{"formula": "Ga3NAs2", "sg": "P3m1", "case": "(11-20) surface, 3.7 Å film", "xc": "DFT-PBE", "electron affinity [eV]": 3.2}
{"formula": "HfZrN", "sg": "Pmn2_1, No. 31", "xc": "PET-OMat-S (machine-learned potential)", "remark": "doubtful: the cell is unstable against strain in DFT", "shear modulus (Hill average) [GPa]": 87.15, "Young's modulus (Hill average) [GPa]": 224.3, "Poisson's ratio (Hill average)": 0.287, "longitudinal speed of sound in a polycrystal [km/s]": 5.425, "transverse speed of sound in a polycrystal [km/s]": 2.966, "elastic Debye temperature [K]": 392.0}
{"formula": "Cu2O (cuprous oxide)", "sg": "Pn-3m, No. 224", "case": "N on the O site, on 1 of 8 sublattice sites", "xc": "SevenNet-0 (machine-learned potential)", "substitution energy [eV]": 2.3}
{"formula": "TiGeSi", "sg": "C2/c, No. 15", "case": "(001) surface, t_film = 8.6 Å", "xc": "DFT-PBE", "density of states within about 0.2 eV of the Fermi level [states/eV per atom]": 0.854}
{"formula": "PbSnS2", "sg": "Amm2, No. 38", "case": "(010) surface, t_film = 10.2 Å", "xc": "DFT-r2SCAN", "ionization energy [eV]": 5.0}
{"formula": "SrAg2", "sg": "Imma, No. 74", "case": "(110) surface, t_film = 4.1 Å", "xc": "PET-OMAD-S (machine-learned potential)", "surface energy [J/m2]": 0.8}
{"formula": "C15 TaCo2", "case": "Mo on the Ta site, Mo doping level: 25%", "xc": "RPBE", "remark": "doubtful", "net spin moment of the cell [μB]": 3.037}
{"formula": "Pd2BiSb", "sg": "P-6m2, No. 187", "case": "(11-20) surface, t_film = 10.5 Å", "xc": "DFT-PBEsol", "density of states within about 0.2 eV of the Fermi level [states/eV per atom]": 0.529}
{"formula": "PtSn4", "sg": "Ccce, No. 68", "case": "Pd on the Pt site, Pd doping level: 25%", "xc": "DFT-PBE", "density of states within about 0.4 eV of the Fermi level [states/eV per atom]": 0.393}
{"formula": "LuTaO4 (lutetium tantalate)", "sg": "Pc, No. 7", "case": "(010) surface, t_film = 10.2 Å", "xc": "DFT-PBE", "remark": "doubtful", "distance between the film's outermost nuclei [Å]": 10.03}
{"formula": "W3S4Se2", "sg": "Cm, No. 8", "case": "ultrathin sheet, 1L nanosheet", "xc": "optB88-vdW", "remark": "doubtful", "ionization energy [eV]": 5.3}
{"formula": "In2Ga2AlAs5", "sg": "R3m", "case": "Cd substituting for Ga (site 2 of 2), 1 in 8", "xc": "DFT-PBE", "lattice constant a [Å]": 4.189, "lattice constant c [Å]": 51.67, "mean distance from the doped site to its 4 nearest neighbours [Å]": 2.640, "change in volume per atom [%]": 0.715}
{"formula": "Sc5AlN6", "sg": "P2/m, No. 10", "case": "neutral missing Sc atom (site 2 of 3), 24-atom host supercell", "xc": "PBEsol0", "remark": "doubtful: the moment doesn't fit the electron count, so bands are partly filled on this k-mesh", "calculated widest gap near the Fermi level [eV]": 0.877, "calculated gap between filled and empty levels [eV]": 0.000, "net spin moment of the cell [μB]": 1.5, "largest spin moment on one atom [μB]": 0.498}
{"formula": "GeSc2Te4", "case": "Ga on the Ge site in a sheet, on 1 of 4 sublattice sites", "xc": "DFT (LDA)", "remark": "doubtful", "net spin moment of the cell [μB]": 0.000, "largest spin moment on one atom [μB]": 0.000}
{"formula": "Al2AsSb", "sg": "P3m1", "case": "(11-20) surface, 8.4 Å film", "xc": "DFT-r2SCAN", "ionization energy [eV]": 5.4}
{"formula": "Si4Sn3Ge", "sg": "P-43m, No. 215", "case": "neutral Sn interstitial, 32-atom host supercell", "xc": "DFT-PBEsol", "density of states within about 0.4 eV of the Fermi level [states/eV per atom]": 0.294}
{"formula": "Y2InCu3O6", "sg": "C2/m, No. 12", "xc": "DFT (LDA)", "volume [Å³/atom]": 14}
{"formula": "Hf3ZrS8", "sg": "C2/m, No. 12", "case": "neutral missing S atom (site 4 of 4), 24-atom host supercell", "xc": "DFT-HSE06", "remark": "doubtful: the moment doesn't fit the electron count, so bands are partly filled on this k-mesh", "calculated widest gap near the Fermi level [eV]": 0.786, "calculated gap between filled and empty levels [eV]": 0.000, "net spin moment of the cell [μB]": 1, "largest spin moment on one atom [μB]": 0.112}
{"formula": "NbSe2Br2", "sg": "C2/m, No. 12", "xc": "SCAN", "remark": "doubtful: it includes the strain energy of another functional's geometry", "formation energy [eV/atom]": -0.9}
{"formula": "RhGe (rhodium germanide)", "sg": "Pnma, No. 62", "case": "(100) surface, t_film = 5.7 Å", "xc": "DFT-PBEsol", "remark": "doubtful", "density of states within about 0.2 eV of the Fermi level [states/eV per atom]": 0.680}
{"formula": "ScInN2", "sg": "R-3m", "case": "(10-10) surface, 5.6 Å film", "xc": "DFT-PBEsol", "mean distance to the nearest neighbour [Å]": 2.085, "distance between the film's outermost nuclei [Å]": 4.411, "shortest distance between two atoms [Å]": 1.991}
{"formula": "WSeS (tungsten sulfoselenide)", "sg": "P3m1, No. 156", "case": "Mo on the W site (next to 6 S), on 1 of 12 sublattice sites", "xc": "PET-OMat-S+D3(BJ) (machine-learned potential)", "substitution energy [eV]": -0.2}
{"formula": "C15 HfFe2", "case": "Zr on the Hf site, Zr doping level: 25%", "xc": "DFT-r2SCAN", "density of states within about 0.4 eV of the Fermi level [states/eV per atom]": 0.488, "spin polarisation near the Fermi level [%]": 0.48, "net spin moment of the cell [μB]": 14.26, "largest spin moment on one atom [μB]": 2.400}
{"formula": "CdAs", "sg": "Pbca, No. 61", "case": "(010) surface, t_film = 11.7 Å", "xc": "HSE06@PBE", "calculated band gap [eV]": 1.0}
{"formula": "GaZnInO4", "sg": "R3m", "case": "N substituting for O (next to 1 Ga and 3 In), 1 in 16", "xc": "DFT-HSE06", "calculated widest gap near the Fermi level [eV]": 1.836, "calculated gap between filled and empty levels [eV]": 0.000, "net spin moment of the cell [μB]": 1, "largest spin moment on one atom [μB]": 0.562, "observed": "undoped GaZnInO4 (R-3m): band gap 3.27 eV (powder, optical gap)"}
{"formula": "MnP-type iridium monosilicide", "case": "(100) surface, t_film = 8.3 Å", "xc": "PET-MAD-S 1.6 (machine-learned potential)", "surface energy [J/m2]": 2.6}
{"formula": "RbBa2PCl2", "sg": "P-6m2", "case": "(11-20) surface, 6.7 Å film", "xc": "DFT-PBEsol", "surface energy [J/m2]": 0.5}
{"formula": "SiO2 (silica)", "sg": "C2, No. 5", "case": "neutral missing O atom (site 3 of 5), 24-atom host supercell", "xc": "DFT-PBE", "mean outward shift of the defect site's first shell of neighbours [Å]": -0.212, "largest shift of a host atom [Å]": 0.388}
{"formula": "ilmenite-type nickel titanate", "case": "(10-11) surface, t_film = 8.4 Å", "xc": "DFT-PBE", "electron affinity [eV]": 5.4}
{"formula": "CoCu", "sg": "P-6m2, No. 187", "xc": "DFT-PBEsol", "density of states within about 0.2 eV of the Fermi level [states/eV per atom]": 1.036, "mean Fermi velocity [10⁵ m/s]": 3.087, "spin polarisation near the Fermi level [%]": -65.65, "largest spin moment on one atom [μB]": 1.563}
{"formula": "Hg5STe4", "sg": "Imm2", "case": "(100) surface, 9.1 Å film", "xc": "DFT-PBEsol", "calculated smallest direct gap [eV]": 0.674}
{"formula": "MgCdZn2Sn2O8", "sg": "C2/m", "xc": "PBEsol+U", "mean electron effective mass [m_e]": 0.18}